DFT results

We ran PET-MAD-S 1.6 (machine-learned potential) on trigonal Sn2CdS2Se in P3m1, trigonal and found that its atomic volume is 24.1 Å³/atom.
We ran PET-MAD-S 1.6 (machine-learned potential) on trigonal Al6PAs2Sb3 in P3m1, trigonal and found that its atomic volume is 25.7 Å³/atom.
We ran HSE06 on HfNiBi in F-43m (-3% biaxial strain in the (110) plane) and found that its atomic volume is 19.3 Å³/atom.
When cubic Ni2AgSb in Fm-3m, cubic is calculated with SCAN, the atomic volume is 14.3 Å³/atom.
When InGa5P3Bi3 in P3m1 is calculated with PET-OMat-S (machine-learned potential), the atomic volume is 27.8 Å³/atom.
We ran r2SCAN on orthorhombic YWN3 in Pmc2_1, orthorhombic and found that its atomic volume is 12.9 Å³/atom.
When NiB4 in R-3m (-1% biaxial strain in the (0001) plane) is calculated with SG4, the atomic volume is 7.1 Å³/atom.
When B8 AlP (external pressure of 2 GPa) is calculated with HSE12s, the atomic volume is 15.6 Å³/atom.
We ran PET-MAD-S 1.6 (machine-learned potential) on rhombohedral CsKYInCl6 in R3, rhombohedral and found that its atomic volume is 34.2 Å³/atom.
We ran MACE-MPA-0 (machine-learned potential) on trigonal Cs2Sn2PSb in P3m1, trigonal and found that its atomic volume is 37.7 Å³/atom.
When CuGa5O8 in F-43m is calculated with r2SCAN, the atomic volume is 10.3 Å³/atom.
When rhombohedral Sr2SbCl in R-3m, rhombohedral is calculated with AM05, the atomic volume is 33.8 Å³/atom.
When monoclinic InZn in C2/m, monoclinic is calculated with mBEEF, the atomic volume is 20.4 Å³/atom.
When unstrained GeO2 (P3221) is measured, the volume is 13.53 Å³/atom (diffraction). When α-quartz GeO2 in P3121 (+1.5% biaxial strain in the (0001) plane) is calculated with PBEsol, the atomic volume is 14.0 Å³/atom.
When orthorhombic AlInO2Cl2 in Pmm2, orthorhombic is calculated with HSE06+D3(BJ), the atomic volume is 16.7 Å³/atom.
We ran PBEsol on hexagonal CuF3 in P6_322, hexagonal (under biaxial strain of -1% in the (10-10) plane) and found that its atomic volume is 10.6 Å³/atom.